Computed values

Task: estimate the PBE+D3(BJ) result for NbTaTe4 [R3m] (at 1.5 GPa).
Answer: length of lattice vector a 3.603 angstrom, c-axis lattice parameter 39.56 angstrom, ρ 8.784 g cm⁻³, average nearest-neighbor distance ⟨dNN⟩ 2.775 angstrom and mean distance between the tellurium site and the 3 closest atoms 2.776 angstrom

Task: estimate the MACE-MPA-0 (machine-learned potential) result for AlCuO2 [R3m, no. 160].
Answer: average volume per atom 12 Å3/atom
Experimentally, AlCuO2 (R-3m) has a volume of 10.04 Å³/atom (diffraction).

Task: estimate the DFT (PBEsol) result for IrNi7Si8 [Cm, no. 8] (at 6 GPa).
Answer: first-shell Si bond distance (max.) 2.684 angstrom and volumetric strain -2.902 %

Task: estimate the DFT (PBE) result for B6Fe3Ni20 [Fm-3m, no. 225].
Answer: highest spin magnetic moment among all atomic sites 3.140 μB

Q: What does LAK give for Sn3S2Se4 [P3m1]?
A: The reciprocal of the direction-averaged inverse hole effective mass is 0.662 m₀.

Task: estimate the GFN1-xTB (tight binding) result for Ga4P3Sb [Amm2, no. 38].
Answer: incompressibility 65 GPa

Q: What does DFT (PBEsol) give for MoNbS6V2 [R3, no. 146]?
A: The DOS within ~0.2 eV of EF is 0.670 states/eV per atom, the spin polarization ratio near the Fermi energy is 17.46 % and the highest spin magnetic moment among all atomic sites is 0.433 μB.

Task: estimate the r2SCAN meta-GGA result for a two-dimensional crystal of MoNbSe4.
Answer: DOS within ~0.2 eV of EF 0.584 states/eV per atom

Task: estimate the DFT (PBE) result for Pb2S6SnTi [Pmm2, no. 25].
Answer: average volume per atom 27 Å3/atom

Q: What does DFT (PBEsol) give for CdS2Zn [P3m1, no. 156] (uniaxially strained by +2% along [0001])?
A: The computed min. direct gap is 1.210 eV.

Task: estimate the DFT (PBE) result for IrNiSi2 [Pmn21] (+3% biaxial strain in the (001) plane).
Answer: average volume per atom 14 Å3/atom

Q: What does r2SCAN meta-GGA give for a two-dimensional crystal of Mo4STe7?
A: The computed band gap is 0.0 eV.

Task: estimate the DFT (PBE) result for B2CoPd [P21/m, no. 11].
Answer: formation energy -0.1 eV atom⁻¹

Q: What does PBE+D3(BJ) give for 2H beta-GaSe (+0.8% equibiaxial strain in (0001))?
A: The computed min. direct gap is 0.660 eV.
In experiments on unstrained GaSe (P63/mmc), the smallest direct gap is 1.97 eV (powder, diffuse reflectance).

Task: estimate the MACE-MPA-0 (machine-learned potential) result for CsCl-type SiRu [Pm-3m].
Answer: isotropic shear modulus μ (Hill approximation) 119.2 GPa, Young's modulus E in the Hill approximation 316.7 GPa, elastic stiffness coefficient c11 548.8 GPa, elastic stiffness coefficient c12 188.2 GPa and elastic stiffness coefficient c44 89.78 GPa

Q: What does r2SCAN meta-GGA give for thiospinel CoNi2S4 ((001) in-plane biaxial strain of +2.4%, no out-of-plane cell relaxation)?
A: The computed band gap is 0.0 eV.
When unstrained CoNi2S4 (spinel, Fd-3m) is measured, the band gap is 0 eV (metallic, no gap).

Q: What does PET-MAD-S 1.6+D3(BJ) (machine-learned potential) give for Ba2HfZrO6 [P4/mmm]?
A: The average volume per atom is 15 Å3/atom.

Task: estimate the DFT-LDA result for Ge.
Answer: average volume per atom 22 Å3/atom
In experiments on Ge (Fd-3m), the volume is 22.63 Å³/atom (298 K, diffraction).

Q: What does PBE0@PBE give for ZnCd3Te4 [P-43m]?
A: The computed min. direct gap is 2.336 eV.

Q: What does r2SCAN meta-GGA give for CN2Ta3 [C2/m, no. 12] (uniaxially strained by +0.5% along [100])?
A: The first-shell Ta bond distance (max.) is 2.385 angstrom and the average Poisson strain is -0.140 %.

Q: What does MACE-MPA-0+D3(BJ) (machine-learned potential) give for MgO5Zn4 [R3m, no. 160] (+4.5% equibiaxial strain in (0001))?
A: The E_strain is 35.39 meV/atom and the average in-plane normal stress (+ tensile, − compressive) is 9.873 GPa.

Task: estimate the PET-OMat-S (machine-learned potential) result for CrGe2Zn2 [Imm2, no. 44].
Answer: average volume per atom 18 Å3/atom

Task: estimate the r2SCAN meta-GGA result for CsAu3S2 [P-3m1].
Answer: average volume per atom 30 Å3/atom
Experimentally, it has a volume of 28.11 Å³/atom (diffraction).

Q: What does PET-MAD-S 1.6 (machine-learned potential) give for Sn4Ge2Se3Te3 [P2/m] (at 2 GPa)?
A: The average volume per atom is 27 Å3/atom.

Q: What does DFT-LDA give for AlCGaO [P3m1, no. 156] (+3.6% [0001] uniaxial strain, lateral dimensions fixed)?
A: The DOS within ~0.2 eV of EF is 0.092 states/eV per atom.

Q: What does DFT-LDA give for Ge2HfO8Si [C2/m, no. 12]?
A: The mean distance between the hafnium site and the 6 closest atoms is 2.038 angstrom.

Task: estimate the DFT-LDA result for a two-dimensional crystal of GeSe4Sn.
Answer: computed band gap 0.2 eV

Q: What does LDA (VWN) give for Mg3Sb2 [P-3m1, no. 164]?
A: The computed min. direct gap is 0.996 eV.

Q: What does DFT-LDA give for S2Se2TiW [P-6m2, no. 187]?
A: The formation energy is -1.0 eV atom⁻¹.

Q: What does PET-OMat-S (machine-learned potential) give for AgIn2N [P4/mmm]?
A: The elastic stiffness coefficient c11 is 57.69 GPa, the elastic stiffness coefficient c12 is 33.08 GPa, the elastic stiffness coefficient c13 is 28.43 GPa, the elastic stiffness coefficient c33 is 117.2 GPa and the elastic stiffness coefficient c44 is 4.75 GPa.

Task: estimate the CHGNet 0.3.0 (machine-learned potential) result for HfO5W [I4mm, no. 107] (remark: without LO-TO splitting).
Answer: highest-frequency Γ mode without LO–TO splitting 1001 cm-1

Task: estimate the DFT (PBEsol) result for N8Si3Zr3 [P-6, no. 174].
Answer: length of lattice vector a 8.330 angstrom, c-axis lattice parameter 3.146 angstrom, ρ 4.128 g cm⁻³ and average nearest-neighbor distance ⟨dNN⟩ 1.832 angstrom